DFT results

According to DFT-LDA, the (110) surface of Ge in Ia-3 (4.9 Å film, hydrogen-capped) has an ionization energy of 4.57 eV.
According to DFT (PBEsol), willemite-II Si3N4 in I-43d has a cell volume per atom of 9.6 Å³/atom. In experiments on Si3N4 (P63/m), the volume is 10.40 Å³/atom (295 K, diffraction).
At the DFT (PBEsol) level, Cd₃HgTe₄ in #215 shows a crystal density of 6.343 g/cm^3, a mean nearest-neighbour (NN) spacing of 2.813 Å, a unit-cell edge length a of 6.499 Å, an average bond length from Hg to its 4 closest atoms of 2.821 Å and an average bond length from Cd to its 4 closest atoms of 2.811 Å.
According to DFT (PBEsol), the (100) surface of orthorhombic MgGeN2 in Pna21 (11.0 Å film) has an ionization energy of 4.89 eV.
At the DFT (PBEsol) level, ZrTaMoWSi₈ in #3 shows a near-Fermi-level density of states (DOS, window half-width ≈ 0.4 eV) of 0.350 states/eV per atom and an alloy formation enthalpy from the C222 parent compounds ZrTaW₂Si₈ and ZrTaMo₂Si₈ of -0.439 meV atom⁻¹.
According to DFT (PBE), a neutral Be-on-Cr antisite in Be2Cr in P63/mmc (36-atom cell) (remark: doubtful) has a near-Fermi-level density of states (DOS, window half-width ≈ 0.4 eV) of 0.408 states/eV per atom.
According to DFT (PBE), Mg₂ZnO₃ in #12 has a heat of formation of -2.26 eV/atom.
At the DFT (PBE) level, a (101) slab of RuNi (~8 Å thick ({111} of the parent cubic lattice), outermost Ni replaced by Al) shows a computed Eg of 0.00 eV.
According to revPBE, the (111) fcc elemental ruthenium surface (film thickness 6.5 Å) has a work function of 4.89 eV. In experiments on Ru (hcp, P63/mmc), the work function is 4.71 eV (298 K).
According to DFT (PBEsol), the (100) YRh₂Ge₂ surface in #139 (film thickness 4.1 Å) has a near-Fermi-level density of states (DOS, window half-width ≈ 0.2 eV) of 0.783 states/eV per atom.
According to DFT (PBEsol), the (11-20) quicksilver surface in #194 (film thickness 16.2 Å) (remark: doubtful) has a mean nearest-neighbour (NN) spacing of 3.118 Å, a vertical distance between the film's topmost and bottommost nuclei of 14.61 Å and a smallest interatomic separation of 3.083 Å.
At the DFT (PBEsol) level, the (110) zinc blende gallium monophosphide surface (film thickness 11.7 Å) shows a CBM depth below vacuum of 4.28 eV. As measured, the (110) surface of GaP (F-43m) has an electron affinity of 3.45 eV (single crystal, (110) face, cleaved surface, approximate preliminary value, photoemission).